Computed values

[rev-vdW-DF2] Sb in P63/mmc: DOS within ~0.2 eV of EF = 0.723 states/eV per atom, ⟨vF⟩ = 10.38 10⁵ m/s
[DFT-HSE06] Bi2 Te3, 2D sheet: theoretical Eg^dir = 1.722 eV
[DFT (LDA)] Au3CdSn in P3m1: B0 = 128 GPa
[HSE06@PBE] orthorhombic ordered Ba2Mg0.5Zn0.5As2 in I222, biaxially strained by -0.75% in the (001) plane (remark: doubtful: the step to a band edge, which was taken from another method's bands, may not hold here): theoretical bandgap energy = 1.35 eV
[DFT-PBE] hexagonal As2 Ni9 P3 Sr1 in P6_3/mmc: a = 6.661 Å, unit cell dimension c = 10.80 Å
[DFT (LDA)] cubic K2TeCl6 in Fm-3m, at 1 gigapascals: CBM effective mass = 0.39 m_0
[revPBE] trigonal Al3 As1 P1 Sb1 in P3m1: V/N = 25.0 A^3/atom
[DFT-r2SCAN] Lu4AlNbO10 in Cc, -1.2% biaxial strain in the (100) plane: CBM effective mass = 8.27 m_0
[HSE06@PBE] ZrSi2N4 in R3m, +1.2% biaxial strain in the (0001) plane: theoretical Eg^dir = 3.340 eV
[DFT-PBE] GeSi2O6 in C2, +2.4% uniaxial strain along [100], other dimensions held: total energy per atom referenced to zero strain = 1.461 meV atom⁻¹, σ_uniaxial (tensile > 0) = 1.742 GPa
[PBE+D3(BJ)] CdHgBr4 in P-4m2, +2% biaxial strain in the (001) plane, other dimensions held: total energy per atom referenced to zero strain = 2.425 meV atom⁻¹, mean in-plane normal stress in the tension-positive convention = 0.672 GPa
[GW (G0W0 from PBE)] orthorhombic Mo1 O3 in Cmcm: theoretical bandgap energy = 0.63 eV [experiment: Mo1 O3 (orthorhombic, Pnma): band gap = 3.03 eV (powder, UV-vis diffuse reflectance)]
[DFT-PBEsol] Be5Hf in P6/mmm: DOS within ~0.2 eV of EF = 0.224 states/eV per atom
[DFT-PBE] wurtzite ZnS in P63mc, +2% biaxial strain in the (0001) plane: total (electronic + ionic) dielectric constant = 9.7 [experiment: unstrained ZnS (phase not stated): static permittivity = 8.37 (single crystal, eps11 component)]
[DFT-PBE] monoclinic HfO2, (001)-plane biaxial strain: +1.5%, cell clamped out of plane (remark: doubtful): reciprocal of the direction-averaged inverse hole effective mass = 2.250 m_0
[DFT-PBE] CsCl-type LiAu in Pm-3m: E_form = -0.54 eV atom⁻¹